First-principles data

## K4Hf3Se14 (C2/c)
r2SCAN+rVV10 results
V/N: 27.9 Å³/atom

## trigonal Lu₆SbTe₅ (P3̄m1)
r2SCAN+rVV10 results
V/N: 27.0 Å³/atom

## beta-Ga2Se3 (Cc)
r2SCAN+D4 results
V/N: 24.7 Å³/atom
measured: volume = 24.56 Å³/atom (diffraction)

## Na3Cu3As2 (R-3m)
r2SCAN+rVV10 results
V/N: 19.0 Å³/atom

## hexagonal ordered Sr₀.₂Ca₀.₈ (P6₃/mmc)
r2SCAN+rVV10 results
V/N: 45.0 Å³/atom

## tetragonal thallous tetrafluoroborate (TlBF₄) (I4₁/amd)
r2SCAN results
V/N: 17.0 Å³/atom
measured: TlBF4 (Pnma): volume = 16.17 Å³/atom (diffraction)

## orthorhombic Ca₂Ir₃Al₉ (Cmcm)
r2SCAN results
V/N: 16.8 Å³/atom
measured: volume = 16.87 Å³/atom (293 K, diffraction)

## NaCl-type ThGe
r2SCAN results
V/N: 28.3 Å³/atom
measured: volume = 27.72 Å³/atom (diffraction)

## CuScOSe (P4/nmm)
LDA results
V/N: 13.9 Å³/atom

## monoclinic Ca₂TaN₃ (C2/m)
LDA results
V/N: 12.3 Å³/atom

## tetragonal PaNSe (P4/nmm)
r2SCAN+rVV10 results
V/N: 17.5 Å³/atom

## orthorhombic KCuThTe₃ (Cmcm)
r2SCAN results
V/N: 33.7 Å³/atom